ordered Mg<sub>0.25</sub>Hg<sub>0.75</sub>Te in P-43m, V<sub>Mg</sub> defect by the study of a defect in DD-RSH-CAM (in r2SCAN+rVV10's lattice) -> donor level below the CBM (DD-RSH-CAM) 0.70 eV, E<sub>A</sub> − E<sub>VBM</sub> of the defect (DD-RSH-CAM) 0.45 eV, deepest defect level from the nearest band edge (DD-RSH-CAM) 0.45 eV
Ba2SrSeO6 in Fm-3m, (100) surface by r2SCAN meta-GGA -> surface energy per unit area 0.9 J m-2
cadmium(II) selenide (CdSe) in P3<sub>2</sub>21 by G0W0 with spin-orbit coupling -> theoretical band gap 1.3 eV [experiment: CdSe (hexagonal, P63mc): band gap = 1.7 eV]
Ta<sub>5</sub>W in C2/m, (310)-oriented surface by r2SCAN meta-GGA -> surface energy per unit area 2.7 J m-2
barium nickel tungstate (Ba<sub>2</sub>NiWO<sub>6</sub>) in Fm-3m, (111)-oriented surface by r2SCAN meta-GGA (remark: on (111), with the saddle 0.55 eV below the gas) -> r2SCAN H<sub>2</sub>O(g) dissociative chemisorption barrier 0.00 eV
c-trizirconium tetranitride, Be<sub>i</sub> defect by the study of a defect (r2SCAN, against HSE06's band edges) -> defect formation energy for a midgap Fermi level, minimized over the allowed atomic chemical potentials 2.99 eV, ΔE<sub>f</sub> of the interstitial (E<sub>F</sub> at mid-gap, μ of the pure element) 0.95 eV
caesium bismuth bromide perovskite, (0001)-oriented surface, against: water by band alignment in DD-RSH-CAM (as a correction to r2SCAN+rVV10) (remark: the crystal distorts in a learned potential) -> height of the DD-RSH-CAM conduction band edge above the water reduction level at pH 7 1.03 eV, DD-RSH-CAM driving force for water oxidation at pH 7 1.79 eV, min(HER margin, OER margin) at pH = 7 with the DD-RSH-CAM functional 1.03 eV
Sr<sub>5</sub>Bi<sub>2</sub>O<sub>2</sub> in P4/mmm by r2SCAN meta-GGA -> compression modulus 46 GPa
Pb<sub>2</sub>Se<sub>5</sub> in P1 by a search for surface states (r2SCAN+rVV10) (remark: a learned potential puts a cut that couldn't be used 0.09 J/m² lower; a narrow gap among heavy atoms, without spin-orbit coupling) -> theoretical energy range of the band gap covered by surface states 0.27 eV
ZrP<sub>2</sub>S<sub>7</sub> in Fddd, (111)-oriented surface by r2SCAN+rVV10 -> VBM depth below vacuum 6.2 eV
NaVO<sub>2</sub>F<sub>2</sub> in P2<sub>1</sub> by the study of doping limits (r2SCAN, against HSE06's band edges) -> p-type pinning level E<sub>pin</sub> − E<sub>VBM</sub> 2.27 eV
Ca<sub>3</sub>Al<sub>2</sub>Si<sub>3</sub>O<sub>12</sub> in Ia-3d by PBEsol ΔSCF, scaled to measurement -> estimated E<sub>abs</sub> (Ce³⁺, lowest 4f→5d) 2.65 eV
PdGa<sub>6</sub> in Cmcm by r2SCAN meta-GGA -> theoretical band gap 0.0 eV
LiMoO2(AsO4) in Pna21 by r2SCAN meta-GGA -> total magnetic moment per atom 0.0 Bohr magnetons per atom
ZnInPS in R3m by HSE06 hybrid DFT -> theoretical band gap 1.7 eV
Ni<sub>4</sub>Sb<sub>3</sub>Te<sub>5</sub> in R3, (11-23)-oriented surface, without spin polarization by r2SCAN+rVV10 -> surface energy per unit area 0.7 J m-2
Bi<sub>3</sub>InO<sub>6</sub> in R-3, Ni<sub>i</sub> defect by r2SCAN, against HSE06's band edges -> donor ionization energy 1.05 eV, deepest defect level measured from the nearest band edge 1.05 eV
Tb<sub>5</sub>NiPb<sub>3</sub> in P6<sub>3</sub>/mcm, (21-30)-oriented surface, without spin polarization by r2SCAN meta-GGA -> surface energy per unit area 1.1 J m-2
CaY<sub>5</sub>In<sub>3</sub> in P6<sub>3</sub>/mcm, (11-20)-oriented surface by r2SCAN meta-GGA -> surface energy per unit area 1.1 J m-2
Ba<sub>3</sub>Ti<sub>3</sub>O<sub>8</sub> in P-1 by r2SCAN+U -> theoretical band gap 0.4 eV
LaPd<sub>3</sub>Pt<sub>2</sub> in P6/mmm, (21-31)-oriented surface by r2SCAN meta-GGA -> surface energy per unit area 1.6 J m-2
D03-ordered Fe<sub>3</sub>Co, double counting: fixed, kelvin: 600 by r2SCAN+DMFT at 600 K with a fixed double counting -> DMFT magnetic-ion character of the band-edge states (lesser of the two edge values, 0 if there is no gap or a broad band defines it) 0.00 %
BaLa<sub>2</sub>ZnO<sub>5</sub> in I4/mcm by r2SCAN meta-GGA -> self-trapped hole (STH) level above E<sub>v</sub> 1.22 eV, energy gain upon hole self-trapping 0.33 eV, O-site self-trapped hole (STH) level above the valence band edge 1.22 eV
TeSe in P1, (011)-oriented surface by r2SCAN+rVV10 -> surface energy per unit area 0.3 J m-2
Cu2HgSnTe2S2 in C2 by r2SCAN+rVV10 -> total magnetic moment per atom 0.0 Bohr magnetons per atom
Ag<sub>2</sub>AuBr<sub>6</sub> in P2<sub>1</sub>/c by r2SCAN+rVV10 -> V/N 28 Å3/atom
rhombohedral dibismuth tritelluride, neutral V<sub>Te</sub> defect, under tellurium-rich conditions by r2SCAN+D4 -> E<sub>f</sub> 1.8 eV
tantalum heminitride (Ta<sub>2</sub>N) in P-31m, dilute Mn impurity by GGA-PBEsol -> Ta-site substitutional solution enthalpy of Mn 1.26 eV, ΔH<sub>sol</sub>(Mn on Ta site) at saturation 1.40 eV, relaxation volume of Mn on the Ta site -3.7 Å3
nickel(II) stannate (NiSnO<sub>3</sub>) in R-3 by HSE06 hybrid DFT -> total magnetic moment per atom 0.0 Bohr magnetons per atom
Hf5Te in C2/m, (100) surface by r2SCAN meta-GGA -> surface energy per unit area 1.4 J m-2
Mg<sub>4</sub>Al<sub>3</sub>Cr<sub>4</sub>AsS<sub>16</sub> in P2/m, (10-1)-oriented surface by r2SCAN meta-GGA -> surface energy per unit area 0.9 J m-2
ScRhAl in Pnma, (210)-oriented surface by r2SCAN meta-GGA -> vacuum work function 4.0 eV